Crystal; Symmetry; Case; Functional; Volume [Å³ per atom]; expt.
tetragonal SrGa2S4; I-4; -; r²SCAN; 24.5; -
tetragonal TaW2C; I4/mmm; -; r²SCANh; 13.9; -
Ti2Ga; P63/mmc; -; r²SCAN+rVV10; 15.8; volume 16.15 Å³/atom (diffraction)
hexagonal AgScO2; P6_3/mmc; -; r²SCAN; 13.8; -
rhombohedral Pb3WO6; R3; -; r²SCAN; 15.9; -
Nb2Be2Ge; P4/mbm; -; r²SCAN; 13.2; -
orthorhombic GaTeI; Pnnm; -; r²SCAN+rVV10; 34.7; -
rhombohedral Cd3ZnGe4O12; R-3; -; r²SCAN; 11.0; -
orthorhombic Sr4CoTaO8; Cmmm; -; r²SCAN; 13.4; -
monoclinic KNaAl2O(BO3)2; C2; -; r²SCAN; 13.1; -
rhombohedral Na3InCl4; R3m; ISPIN = 1; r²SCAN; 25.4; -
tetragonal HgMoO4; I4_1/a; -; r²SCAN; 13.0; HgMoO4 (C2/c): volume 13.58 Å³/atom (diffraction)
AgIr2S4; Fd-3m; -; r²SCAN; 18.5; -
rhombohedral MgHgO2; R-3m; -; r²SCANh; 13.2; -
rhombohedral Sr14Sn3As12; R3; -; r²SCAN+rVV10; 29.3; -
RbMgBO3; P213; -; HSE06; 14.0; -
TlPdPS4; I4/mcm; -; r²SCAN+rVV10; 26.7; -
hexagonal AgHg(CO3)F; P-6; -; r²SCAN; 14.1; -
cubic LiRhPdGe; F-43m; -; r²SCAN; 13.0; -
monoclinic Na5PrW4O16; P2/m; -; r²SCAN; 14.3; -
triclinic WRe2Se4; P-1; -; r²SCAN; 21.6; -
monoclinic YGeSbO6; Cm; -; HSE06; 12.6; -
tetragonal Li2CaP2; I4/mmm; -; r²SCAN; 17.2; -
Li2Mo3Ir15; C2/m; -; GGA-PBEsol; 13.9; -
tetragonal ReGa2Ge; P4_2/mnm; -; r²SCAN; 18.3; -
double perovskite La2FeCrO6; R-3; -; r²SCAN+U; 12.0; -
hexagonal La5Ge3P; P6_3/mcm; -; r²SCAN+rVV10; 28.9; -
trigonal KSrPt2P2; P-3m1; -; r²SCAN+rVV10; 22.7; -
orthorhombic Sb2S3; -; -; r²SCAN; 26.0; volume 24.41 Å³/atom (diffraction)
orthorhombic AcAgSb2; Imm2; -; r²SCAN+rVV10; 28.3; -
monoclinic Sb2OF4; Cm; -; r²SCAN+D3; 16.4; -
rhombohedral Ti5Ru7Sb3; R3m; -; r²SCAN; 15.8; -